DFT results

According to r2SCAN meta-GGA, GaCuTeSe (Cc) has a V/N of 24 Å³ per atom.
According to r2SCAN+rVV10, Na8Si7O18 (R-3m) has a V/N of 11 Å³ per atom.
At the r2SCAN meta-GGA level, In9Ni4Gd11 (Cmmm) shows a V/N of 24 Å³ per atom.
At the r2SCANh level, ordered Mg0.5Hg0.5SnS3O12 (R3) shows a V/N of 14 Å³ per atom.
According to r2SCAN meta-GGA, Ga7Au12La2 (P-3) has a V/N of 19 Å³ per atom.
Experimentally, Ru2Sr3O7 (I4/mmm) has a volume of 12.96 Å³/atom (diffraction). According to r2SCAN meta-GGA, Ru2Sr3O7 (Cmc21) has a V/N of 13 Å³ per atom.
At the r2SCAN meta-GGA level, Ta2NbC3 (P63/mmc) shows a V/N of 11 Å³ per atom.
At the r2SCAN+rVV10 level, Sc2GeSe (I41/amd) shows a V/N of 21 Å³ per atom.
According to r2SCAN+rVV10, Cu3Y3Sb4 (P1) (ISPIN = 1) has a V/N of 23 Å³ per atom.
At the r2SCAN meta-GGA level, IrLaO4 (P21/c) shows a V/N of 14 Å³ per atom.
According to r2SCAN meta-GGA, Sc2PCl2 (P-3m1) has a V/N of 22 Å³ per atom.
According to r2SCAN+rVV10, Ir8Tc (I4/mmm) has a V/N of 14 Å³ per atom.
Measurements on TaCu2RbSe4 (Ama2) find a volume of 26.66 Å³/atom (diffraction). According to r2SCAN+rVV10, TaCu2RbSe4 (Ama2) has a V/N of 26 Å³ per atom.
According to r2SCAN meta-GGA, Ni4Co3 (I4/mmm) has a V/N of 11 Å³ per atom.
At the r2SCAN meta-GGA level, Y4Ge2N (I4/mmm) shows a V/N of 23 Å³ per atom.
At the r2SCAN+rVV10 level, Be2CdTe3 (Cc) shows a V/N of 26 Å³ per atom.
At the r2SCAN+U level, MnCa5O6 (C2/m) shows a V/N of 13 Å³ per atom.
Experiment gives Bi2AgF12 (P-1) a volume of 15.20 Å³/atom (diffraction). At the r2SCAN+D4 level, Bi2AgF12 (P-1) shows a V/N of 15 Å³ per atom.
According to r2SCAN+rVV10, Ga3CoHoGe (I4mm) has a V/N of 17 Å³ per atom.
At the r2SCAN+rVV10 level, NiMn2 (Immm) shows a V/N of 13 Å³ per atom.
At the r2SCAN meta-GGA level, Cu3KSe2 (C2/m) shows a V/N of 20 Å³ per atom.
According to r2SCAN meta-GGA, V5GeSi2 (I4/mcm) has a V/N of 13 Å³ per atom.
When In2Sr2O5 (Ima2) is measured, the volume is 15.46 Å³/atom (diffraction). At the r2SCAN+rVV10 level, brownmillerite In2Sr2O5 shows a V/N of 15 Å³ per atom.
At the r2SCAN meta-GGA level, Sn4Rh3 (Pnma) shows a V/N of 19 Å³ per atom.
When VSn2 (Fddd) is measured, the volume is 20.24 Å³/atom (diffraction). According to DFT (PBEsol), VSn2 (Fddd) has a V/N of 20 Å³ per atom.
At the r2SCAN+rVV10 level, MgCr2S4 (Fd-3m) shows a V/N of 19 Å³ per atom.
According to r2SCAN meta-GGA, ZnCuS2 (I-42d) has a V/N of 18 Å³ per atom.
At the r2SCAN meta-GGA level, Rh4YCa (F-43m) shows a V/N of 18 Å³ per atom.
At the r2SCAN meta-GGA level, Nb2Fe3Al (P63/mmc) shows a V/N of 14 Å³ per atom.
At the r2SCAN meta-GGA level, Cu6La5 (Cmmm) shows a V/N of 24 Å³ per atom.
According to r2SCAN+rVV10, ordered Mg0.25Hg0.25Cd0.5S (Pmn21) has a V/N of 24 Å³ per atom.
At the r2SCAN meta-GGA level, SnAlV6 (Pm-3) (ISPIN = 1) shows a V/N of 14 Å³ per atom.